Computed values

According to rigid-ion Morse (force field), Sr2TiSnO6 in Fm-3m (+1% biaxial strain in the (001) plane) has a cell volume per atom of 12.9 Å^3/atom. At the MACE-MPA-0 (machine-learned potential) level, Zn6Cu2CO in P4/mmm shows a cell volume per atom of 13.9 Å^3/atom. According to DFT (PBEsol), hexagonal NiSe in P63/mmc (at 2.5 GPa) has a cell volume per atom of 14.5 Å^3/atom. Experiment gives NiSe (P63/mmc) at ambient pressure a volume of 15.55 Å³/atom (diffraction). At the PET-MAD-S 1.6 (machine-learned potential) level, WSiC2 in P3m1 shows a cell volume per atom of 11.4 Å^3/atom. According to DFT (PBE), Hg2Zn5S6Se in R3m has a cell volume per atom of 22.4 Å^3/atom. At the DFT (PBEsol) level, face-centered cubic W shows a cell volume per atom of 16.0 Å^3/atom. Experiment gives W (Im-3m) a volume of 15.85 Å³/atom (298 K, diffraction). According to DFT (PBE), TiReSi in P-62m has a cell volume per atom of 14.5 Å^3/atom. According to DFT (PBEsol), NbAs in I41md (+3% uniaxial strain along [100]) has a cell volume per atom of 17.3 Å^3/atom. As measured, unstrained NbAs (I41md) has a volume of 17.39 Å³/atom (diffraction). At the Tersoff (force field) level, zinc-blende SiC (+1% biaxial strain in the (001) plane) shows a cell volume per atom of 10.5 Å^3/atom. Experimentally, unstrained SiC (F-43m) has a volume of 10.35 Å³/atom (diffraction). At the DFT (PBEsol) level, B4AsN3 in P-43m shows a cell volume per atom of 7.7 Å^3/atom. According to DFT-LDA, NbP in Fm-3m (remark: doubtful: the pseudopotential, basis or grid may have caused an error) has a cell volume per atom of 15.8 Å^3/atom. At the DFT-LDA level, GeSb2S4 in R3m shows a cell volume per atom of 21.6 Å^3/atom. At the DFT-LDA level, NaLiNb2O6 in R3 shows a cell volume per atom of 11.5 Å^3/atom. At the SevenNet-l3i5+D3(BJ) (machine-learned potential) level, HgCd7S6Se2 in Cm shows a cell volume per atom of 26.2 Å^3/atom. At the DFT (PBE) level, K2TaNbO6 in C2 shows a cell volume per atom of 16.2 Å^3/atom. At the DFT (PBE) level, BaSrTi2O6 in I4mm (-1.2% biaxial strain in the (001) plane) shows a cell volume per atom of 12.8 Å^3/atom.